Simulation summary

Compound & Space group & experiment & Method & Remark & Result \\
\hline
hexagonal ZrMoSi & P$\bar{6}$2m, hexagonal & - & TPSS & - & DOS within ~0.2 eV of E$_F$ 1.061 states/eV per atom \\
Mo & Im-3m & bulk modulus 261.2 GPa & DFT (PBEsol) & - & K$_0$ 277 GPa \\
hcp cadmium & P6$_3$/mmc, hexagonal & volume 21.59 Å³/atom (diffraction) & DFT (LDA) & - & atomic volume 19.5 Å³/atom \\
tetragonal BaCaMn$_2$O$_6$ & P4/mmm, tetragonal & - & DFT (PBE) & not the ground state & max. atomic spin moment m$_s$ 2.677 μB \\